Calculations on Al₂Cd₂Hf₈N₅ [R3m] with r2SCAN yield an equilibrium crystal shape (ECS) elongation of 1, a flatness of the Wulff construction of 1.7, a surface area fraction of the dominant form on the equilibrium crystal shape of 45 %, a mean specific surface energy of the Wulff polyhedron of 1.36 J m-2, a 5 nm particle formation energy of -1.059 eV per atom and a particle sphericity from the Wulff construction of 0.83.

With r2SCAN, we obtain for the (0001) surface plane of C₆NaNb₉S₆ [P3̄1m] a surface energy per unit area of 0.29 J m-2.

With r2SCAN, we obtain for the (1 1 1) surface plane of Ge₃TaTi₄ [I4/mcm] a surface energy per unit area of 2.01 J m-2.

When LiGaS2 (Pna21) is measured, the optical gap is 4.02 eV (at 80 K, from a Tauc plot of absorption, on a single crystal). Calculations on LiGaS2 [I-42d] with HSE06 yield a computed minimum direct band gap of 4.27 eV and a bandgap calculated with spin–orbit coupling (SOC) of 4.26 eV.

Experimentally, SiC (phase not stated) has a formation enthalpy of -0.338 eV/atom (298 K, marked uncertain). With r2SCAN, we obtain for SiC [Cmc21] an E_f of -0.23 eV per atom.

With r²SCAN+rVV10, we obtain for GdNb₂O₆ [P1̄] an incompressibility of 128 GPa.

Calculations on Al₆Fe [Cmcm] with r2SCAN yield an average volume per atom of 14.6 Å3/atom.

With r2SCAN, we obtain for Au₆Mg₉Pt [Pm3̄m] a ρ of 9.40 g/cm3, an energy relative to the most stable decomposition products of 35 meV atom⁻¹, a cohesive energy of 3.18 eV per atom and a DOS(E_F) of 0.29 per eV per atom.

Calculations on the (0001) surface of KNbTeO6 [P312] with r2SCAN yield a surface energy per unit area of 0.31 J m-2.

With RPBE, we obtain for the (1 1 2) surface plane of BaInPdPtTl [P4/nmm] a RPBE E_ads(CO₂, molecular) of -0.50 eV.

Calculations on Cd₂F₂O₃Si [Cmc2₁] with HSE06 yield an E_f of -2.18 eV per atom.

Calculations on MgHfN2 [R-3m] with HSE06 yield a valence band complexity factor N_v*K* from HSE06 of 1.0, a HSE06 hole effective mass along the lightest direction of 0.60 m_0, a HSE06 hole effective mass along the heaviest direction of 1.93 m_0, a minimum vertical separation between the two highest valence bands near the VBM (HSE06) of 0.08 eV, an assured p-type complexity factor at the HSE06 level of 1.0 and an assured hole density-of-states effective mass (HSE06) of 0.79 m_0.

With r²SCAN+D4, we obtain for the (213̄0) surface plane of LiS₆Ta₂ [P3̄1m] a surface energy per unit area of 0.12 J m-2.

With r2SCAN, we obtain for Sc6Ni8Zn15 [Fm-3m] an incompressibility of 117 GPa.

Calculations on DyGeSe3 [R-3] with HSE06+D3 (remark: 4f moments left out) yield a magnetic moment per atom of 0.00 Bohr magnetons per atom.

Calculations on the (0 0 1) surface plane of Ge₄IrPt₃ [P2₁/m] with r2SCAN yield a work function Φ of 4.75 eV.